First-principles data

* (110)-oriented tetragonal intermetallic Ti<sub>3</sub>Rh<sub>2</sub>Pd surface (P4/mmm, tetragonal), 4.1 Å film: HSE (remark: doubtful: it includes the strain energy of another functional's geometry) surface formation energy 1.9 J m⁻²
* trigonal As<sub>3</sub>Ca<sub>3</sub>Cu<sub>6</sub>P<sub>2</sub>Sb (P31m, trigonal): vdW-DF3-opt1 (remark: doubtful: it includes the strain energy of another functional's geometry) alloy formation enthalpy from the P3m1 parent compounds CaCu<sub>2</sub>AsSb and CaCu<sub>2</sub>AsP 1.042 meV/atom
* tetragonal intermetallic VCu<sub>8</sub> (I4/mmm, tetragonal): MACE-MPA-0 (machine-learned potential) (remark: not the ground state) formation energy from the elements 0.1 eV per atom
* cubic intermetallic RhCu<sub>7</sub> (Fm-3m, cubic), N<sub>i</sub><sup>0</sup>, 32-atom cell, Rh-rich: r²SCAN formation energy E<sub>f</sub> 1.6 eV
* rhombohedral SrTiO<sub>3</sub> (strontium titanium oxide) (R-3, rhombohedral), (11-20) facet, 10.7 Å film: HSE average nearest-neighbor distance ⟨d<sub>NN</sub>⟩ 1.973 Å, z<sub>max</sub> − z<sub>min</sub> of the slab's atomic positions 10.07 Å, min. internuclear distance 1.778 Å
* rhombohedral AlBiS<sub>2</sub> (aluminum bismuth sulfide) (R-3m, rhombohedral), (11-20) facet, 10.5 Å film: mBEEF E<sub>vac</sub> − E<sub>VBM</sub> 5.2 eV
* monoclinic Al<sub>2</sub>In<sub>2</sub>N<sub>3</sub>P (Pm, monoclinic), In<sub>P</sub><sup>0</sup>, 32-atom cell: r²SCAN density of electronic states g(E) within roughly 0.4 eV on either side of the Fermi level 0.058 states/eV per atom
* SnSi3C (Cm), neutral Sn vacancy (4-fold site), 30-atom cell, from the pure elements: vdW-DF-cx (remark: doubtful: it includes the strain energy of another functional's geometry) formation energy E<sub>f</sub> -0.6 eV
* MgZn3Se3Te (R3m), In substituting for Zn (site 3 of 3), 1 in 12: SevenNet-l3i5 (machine-learned potential) energy of substitution 0.4 eV
* Pd2Te2SeS, point defect Br_Se in a sheet, 1 in 4: r²SCAN (remark: doubtful) work function 6.1 eV
* monoclinic Mo<sub>2</sub>SSe<sub>2</sub>Te (Cm, monoclinic), ultrathin sheet, 4 layers: r2SCAN+D3(BJ) (remark: doubtful) E<sub>vac</sub> − E<sub>VBM</sub> 4.8 eV
* CoAg (P-3m1): EAM (force field) single-crystal elastic constant C44 38.56 GPa, Hill-averaged Poisson ratio 0.346
* tetragonal Cs<sub>2</sub>MgCl<sub>4</sub> (cesium magnesium chloride) (I4/mmm, tetragonal): r²SCAN cell volume per atom 32 Å^3/atom [experiment: Cs2MgCl4 (Pnma): volume = 34.72 Å³/atom (diffraction)]
* HfW2TiO8 (Cmm2), neutral Hf-on-W antisite (site 2 of 2), 24-atom cell: r²SCAN density of electronic states g(E) within roughly 0.4 eV on either side of the Fermi level 0.324 states/eV per atom
* Hg3As2Cl2 (P-1), neutral Cl vacancy, 35-atom cell: DFT-LDA computed widest band gap in the vicinity of the Fermi level 0.786 eV, computed energy gap between occupied and unoccupied states 0.000 eV
* NiSi (Pmmn): r2SCAN+rVV10 (remark: doubtful: it includes the strain energy of another functional's geometry) formation energy from the elements -0.4 eV per atom [experiment: NiSi (Pnma): formation enthalpy = -21.41 kcal/mol (298 K)]
* (110)-oriented tetragonal ordered Hf<sub>1.5</sub>Ti<sub>0.5</sub>Pd surface (P4mm, tetragonal), 6.8 Å film: r²SCAN average nearest-neighbor distance ⟨d<sub>NN</sub>⟩ 2.715 Å, z<sub>max</sub> − z<sub>min</sub> of the slab's atomic positions 4.642 Å, min. internuclear distance 2.566 Å
* tetragonal intermetallic Ni<sub>3</sub>Fe (P4/mmm, tetragonal): DFT-LDA magnetic moment per atom 1.1 μB/atom [experiment: Ni3Fe (Pm-3m): saturation moment per atom = 1.183 μB (magnetic induction)]
* cubic intermetallic LiTaCoAl (F-43m, cubic), Li<sub>Ta</sub><sup>0</sup>, 32-atom cell: rev-vdW-DF2 (remark: doubtful: the moment doesn't fit the electron count, so bands are partly filled on this k-mesh) M<sub>tot</sub> per cell 2.708 Bohr magnetons, largest local spin magnetic moment μ<sub>spin</sub> 0.264 Bohr magnetons
* tetragonal intermetallic CaGa<sub>4</sub> (I4/mmm, tetragonal), Sr<sub>Ca</sub>, 1 in 9: GGA-PBEsol energy of substitution -0.3 eV
* rhombohedral intermetallic AgCu<sub>2</sub>Sn<sub>4</sub> (R-3m, rhombohedral): SOGGA (remark: doubtful: it includes the strain energy of another functional's geometry) formation energy from the elements 0.0 eV per atom
* Ti2NiSi2 (P4/mbm): r²SCAN bulk modulus K 171 GPa
* rhombohedral Cs<sub>4</sub>BeP<sub>2</sub> (cesium beryllium phosphide) (R-3m, rhombohedral), (10-10) facet, 8.6 Å film: HSE E<sub>vac</sub> − E<sub>VBM</sub> 1.6 eV
* (001)-oriented orthorhombic O<sub>3</sub>SmV surface, 5.4 Å film: GGA-PBEsol magnetic moment per atom 1.4 μB/atom